Simulation summary

KH2PO3S (space group Cm), +3% biaxial strain in the (100) plane
functional: GGA-PBEsol
lowest optical phonon at the zone centre (negative if imaginary): 73.03 cm⁻¹
mean electronic relative permittivity: 2.737
long-wavelength refractive index (mean over directions): 1.655

CuNiCl₄ (space group Cmmm, no. 65)
functional: LAK
net magnetic moment: 0.32 μB/atom

GeZrO₃ (space group Amm2, no. 38)
functional: GGA-PBE
volume: 14.5 Å³/atom

PbSnBi2 (space group P3m1), -0.75% biaxial strain in the (0001) plane
functional: GGA-PBE
volume: 38.4 Å³/atom

defect chalcopyrite ZnGa2Se4 (space group I-4)
functional: PET-OMat-S (machine-learned potential)
volume: 25.1 Å³/atom

Ba₂SnTiO₆ (space group P4/mmm, no. 123), +2% uniaxial strain along [100]
functional: GGA-PBE
calculated smallest direct gap: 1.842 eV

α-WB (space group I41/amd)
functional: r2SCAN+rVV10
density of states within about 0.2 eV of the Fermi level: 0.280 states/eV per atom

Sn₂SSe₃ (space group Pm, no. 6), +1.6% uniaxial strain along [001]
functional: PBE+D3(BJ)
lattice constant a: 5.909 Å
lattice constant b: 3.782 Å
lattice constant c: 6.667 Å
density: 5.644 g/cm³
mean distance to the nearest neighbour: 2.669 Å
shortest distance from S to its first shell of neighbours: 2.616 Å

YTaCu2Si4 (space group P4mm), +0.8% biaxial strain in the (110) plane
functional: MACE-MPA-0 (machine-learned potential)
energy relative to the unstrained cell: 1.679 meV/atom
mean in-plane stress, positive in tension: 2.088 GPa

Au6InSn (space group P4/mmm)
functional: MACE-MPA-0 (machine-learned potential)
elastic constant C11: 111.9 GPa
elastic constant C12: 96.38 GPa
elastic constant C13: 96.46 GPa
elastic constant C33: 111.3 GPa
elastic constant C44: -0.95 GPa

10H-carborundum (space group P3m1, no. 156), +2.4% uniaxial strain along [1-100]
functional: GFN1-xTB (tight binding)
energy relative to the unstrained cell: 6.986 meV/atom
uniaxial stress, positive in tension: 8.245 GPa

wurtzite zinc(II) sulfide (space group P6₃mc, no. 186)
functional: revPBE+D3
volume: 19.7 Å³/atom
experiment: volume 19.81 Å³/atom (diffraction)

yttrium oxide chloride (YOCl) (space group P4/nmm, no. 129)
functional: SCAN
volume: 16.8 Å³/atom
experiment: volume 16.75 Å³/atom (diffraction)

RuCu₃ (space group P4/mmm, no. 123)
functional: GGA-PBEsol
volume: 12.0 Å³/atom

TeSe₃ (space group P4/mmm, no. 123)
functional: GGA-PBEsol
remark: without LO-TO splitting
highest zone-center phonon frequency: 167 cm-1

Pt₂GeSi (space group Pmn2₁, no. 31)
functional: GGA-PBEsol
longest distance from Pt to its first shell of neighbours: 3.053 Å

Ge₂SeTe (space group Pmn2₁, no. 31), +2.25% shear strain between [001] and [010]
functional: r²SCAN
mean electron effective mass: 0.36 m_e

PdCoSi (space group P6̄2m, no. 189)
functional: GGA-PBEsol
density: 8.755 g/cm³
mean distance to the nearest neighbour: 2.327 Å
lattice constant a: 5.951 Å
lattice constant c: 3.588 Å
mean distance from the Co site to its 4 nearest neighbours: 2.302 Å

lanthanum scandium oxide (LaScO₃) (space group Pnma, no. 62), on the lattice of LaYO3
functional: GGA-PBE
calculated band gap: 3.62 eV
experiment: unstrained LaScO3 (Pnma): band gap 6.0 eV (onset of optical conductivity)

Ga₃NPAs (space group P3m1, no. 156)
functional: GGA-PBE
remark: doubtful: it includes the strain energy of another functional's geometry
formation energy: -0.15 eV/atom

RbFeZr2O6 (space group Amm2)
functional: GGA-PBE
remark: not the ground state
largest spin moment on one atom: 4.086 μB

NbW₄ (space group Fmmm, no. 69), -3% uniaxial strain along [010], other dimensions held
functional: PET-OMat-S (machine-learned potential)
energy relative to the unstrained cell: 20.73 meV/atom
uniaxial stress, positive in tension: -13.90 GPa

NbWCo₆ (space group P6̄m2, no. 187)
functional: MACE-MPA-0 (machine-learned potential)
shear modulus (Hill average): 111.8 GPa
Young's modulus (Hill average): 291.8 GPa
elastic constant C11: 418.6 GPa
elastic constant C12: 169.7 GPa
elastic constant C13: 154.7 GPa
elastic constant C33: 448.9 GPa

InGa₃N₂As₂ (space group Pm, no. 6), at 4 GPa
functional: GGA-PBE
volume: 17.7 Å³/atom